vdW-DF run on In3Ga3P4Sb2 (Cm, monoclinic) finished: volume per atom = 28.3 Å³ per atom
DFT (PBE) run on Li6CdCl8 (Fm-3m, cubic) finished: volume per atom = 19.1 Å³ per atom
DFT (PBE) run on Ge5S2Se2Te (R-3m, rhombohedral) (remark: doubtful: so small a gap may close between the k-points) finished: calculated band gap = 0.02 eV
DFT (PBE) run on hexagonal tungsten mononitride (P-6m2, hexagonal), -0.8% uniaxial deformation along [1-100] finished: volume per atom = 10.3 Å³ per atom; vs measured: unstrained WN (P-6m2): volume 10.23 Å³/atom (diffraction)
PBE+D3(BJ) run on PbSiP2 (P3m1, trigonal), (0001) plane strained biaxially by -0.8% finished: out-of-plane strain ε⊥ for the (0001) orientation = 0.327 %
DFT (PBE) run on Mo6PtAl (Pm-3), +1.5% uniaxial strain along [110] finished: calculated band gap = 0.00 eV
r2SCAN meta-GGA run on VCr3C4 (Pmmm, orthorhombic) finished: DOS near EF (about ±0.2 eV) = 0.569 states/eV per atom, spin polarization near the Fermi level = 53.70 %, largest atomic spin magnetic moment = 1.850 μ_B
DFT (PBEsol) run on Hf2ZrTiO8 (C222, orthorhombic) finished: a = 5.552 Å, lattice parameter b = 10.32 Å, unit-cell parameter c = 5.561 Å, density = 6.507 g/cm³, mean nearest-neighbor separation = 2.000 Å, min. Ti–1NN distance = 1.952 Å
DFT (PBE) run on WC-type vanadium mononitride finished: K0 = 332 GPa; vs measured: VN (B1, Fm-3m): bulk modulus 268 GPa (film on MgO substrate, may not reflect bulk value)
GFN1-xTB (tight binding) run on NbW3S2Se6 (P3m1), +3.6% biaxial strain in the (0001) plane finished: DOS near EF (about ±0.4 eV) = 0.319 states/eV per atom, E(ε) − E(0) = 25.48 meV/atom, average in-plane stress (tensile positive) = 5.950 GPa
EAM (force field) run on Fe4Ni (Fmmm, orthorhombic), (001) plane strained biaxially by +1% finished: E(ε) − E(0) = 2.198 meV/atom, average in-plane stress (tensile positive) = 2.950 GPa
HSE06 hybrid DFT run on zinc-blende mercuric sulfide, lattice parameters set to CdS values finished: calculated band gap = 0.48 eV; vs measured: HgS (F-43m): optical gap 0.54 eV (film, absorption edge from transmission and reflection)
Stillinger-Weber (force field) run on CdHgSeTe (Pmm2, orthorhombic) finished: volume per atom = 30.8 Å³ per atom
DFT (PBE) run on InLu3O6 (Pm, monoclinic) finished: effective mass of electrons = 0.36 mₑ
PET-OMAD-S (machine-learned potential) run on CdHgZn2Se4 (P3m1) finished: E_form = -0.50 eV atom⁻¹
DFT (PBEsol) run on Ni3Pt (Fm-3m) finished: net magnetization = 0.44 Bohr magnetons per atom; vs measured: Ni0.75Pt0.25 (alloy): saturation moment per atom 0.44 μB